Computed values

compound  space group  case  functional  remark  result  experimental value
2H-WSe2  P63/mmc  at 1.5 GPa  GW (G0W0@LDA)  doubtful  calculated VBM–CBM gap 0.64 eV  WSe2 (layer-type, P63/mmc) at ambient pressure: band gap 1.2 eV
brookite (TiO2)  -  -  GFN1-xTB (tight binding)  -  mean atomic volume 9.6 Å³ per atom  volume 10.72 Å³/atom (diffraction)
TiRuO4  P-421m, #113  -1% equibiaxial strain in (100)  r²SCAN  -  mean density of states in a window of roughly ±0.4 eV centred on E_F 0.475 states/eV per atom; E(ε) − E(0) 1.543 meV/atom; average of the two in-plane principal stresses (tension taken as positive) -2.216 GPa  -
BaSnZr2O6  Pmm2, #25  -3.6% equibiaxial strain in (010)  HSE06@PBE  -  calculated minimum direct band gap 4.050 eV  -
Ga2AsBr  R3m, #160  at the lattice parameters of Ga2PBr  rev-vdW-DF2  -  average nearest-neighbor distance 2.526 angstrom; As-site bond length averaged over the 3 nearest neighbours 2.383 angstrom  -
NbCo  Pm-3m, #221  -0.5% axial strain in the [111] direction  GGA-PBEsol  -  a 3.033 angstrom; mass density 9.033 g cm⁻³; average nearest-neighbor distance 2.615 angstrom; shortest Nb–neighbor distance in the first coordination shell 2.615 angstrom; longest Nb–X distance (X = first-shell neighbor) 2.631 angstrom; average lateral strain 0.191 %  -
La2MgIn9  P-3m1  +3% biaxial strain in the (0001) plane  PET-OMat-S (machine-learned potential)  -  E(ε) − E(0) 10.93 meV/atom; average of the two in-plane principal stresses (tension taken as positive) 1.990 GPa  -
CoNiGeSi  P4mm, #99  -3% equibiaxial strain in (100)  RPBE  -  mean density of states in a window of roughly ±0.2 eV centred on E_F 0.512 states/eV per atom; Fermi-surface average of v_F 3.264 10⁵ m/s  -
CoNi  Fd-3m, #227  -  r2SCAN+rVV10  -  mean density of states in a window of roughly ±0.4 eV centred on E_F 0.965 states/eV per atom; electron spin polarization in an energy window around E_F -75.42 %; maximum local spin moment 1.877 Bohr magnetons  CoNi (Fm-3m): ordered moment 1.8 μB (for Co, neutron diffraction)
TiSiC2  P3m1, #156  +1% axial strain along [0001] at fixed cross-section  GGA-PBE  -  E(ε) − E(0) 0.819 meV/atom; uniaxial tensile stress (negative in compression) 2.260 GPa  -
RuCu2  Fm-3m, #225  at the lattice parameters of CoCu2  GGA-PBE  doubtful  mean density of states in a window of roughly ±0.2 eV centred on E_F 0.649 states/eV per atom; electron spin polarization in an energy window around E_F -34.15 %  -
KLiSnN2  P-4m2, #115  +1% equibiaxial strain in (100)  PET-OMat-S (machine-learned potential)  without LO-TO splitting  highest Γ-point phonon frequency 524 cm⁻¹  -
SnSi4C5  Imm2, #44  -  PET-MAD-S 1.6 (machine-learned potential)  -  formation enthalpy -0.06 eV/atom  -
Sn3GeSi2N8  Pm  at 4 GPa  r²SCAN  -  longest Si–X distance (X = first-shell neighbor) 1.817 angstrom; relative volume change -2.896 %  -
Mg2Sn2SiO8  C2/m, #12  -  rigid-ion Morse (force field)  without LO-TO splitting  highest Γ-point phonon frequency 838 cm⁻¹  -
Hg3CdS2Te2  P4/mmm, #123  pressurized to 3 GPa  GGA-PBE  -  mean atomic volume 24.4 Å³ per atom  -
CTa2  P-3m1  on the lattice of CV2  GGA-PBE  -  mean density of states in a window of roughly ±0.2 eV centred on E_F 0.369 states/eV per atom; Fermi-surface average of v_F 5.171 10⁵ m/s  -
L21 Ni2MnSn  -  -1.6% equibiaxial strain in (111)  rSCAN  -  mean density of states in a window of roughly ±0.2 eV centred on E_F 0.492 states/eV per atom; Fermi-surface average of v_F 5.709 10⁵ m/s; electron spin polarization in an energy window around E_F -22.54 %; maximum local spin moment 3.797 Bohr magnetons  -
Ta10Ge3Si3  Fmm2, #42  +2.4% axial strain along [100] at fixed cross-section  GGA-PBE  -  mean density of states in a window of roughly ±0.4 eV centred on E_F 0.386 states/eV per atom; E(ε) − E(0) 9.678 meV/atom; uniaxial tensile stress (negative in compression) 7.926 GPa  -
TaN  P-62m, #189  +3% equibiaxial strain in (0001)  GGA-PBEsol  -  mean atomic volume 11.8 Å³ per atom  unstrained TaN (P-62m): volume 11.34 Å³/atom (diffraction)
YBiV2O8  I-4m2, #119  -3% equibiaxial strain in (110)  GGA-PBEsol  -  a 7.260 angstrom; c lattice constant 6.138 angstrom; mass density 5.431 g cm⁻³; average nearest-neighbor distance 1.814 angstrom; shortest V–neighbor distance in the first coordination shell 1.704 angstrom; longest V–X distance (X = first-shell neighbor) 1.710 angstrom  -
AlB5N6  R32  +0.8% uniaxial strain along [11-20]  PBE+D3(BJ)  -  a 4.527 angstrom; c lattice constant 19.28 angstrom; mass density 2.390 g cm⁻³; average nearest-neighbor distance 1.488 angstrom; shortest B–neighbor distance in the first coordination shell 1.413 angstrom; longest B–X distance (X = first-shell neighbor) 1.520 angstrom  -
WMoN2  P3m1, #156  -  rVV10  -  mean atomic volume 12.1 Å³ per atom  -
Ba2HfZrO6  P4/mmm, #123  at the lattice parameters of Pb2HfZrO6  r²SCAN  -  calculated VBM–CBM gap 3.88 eV  -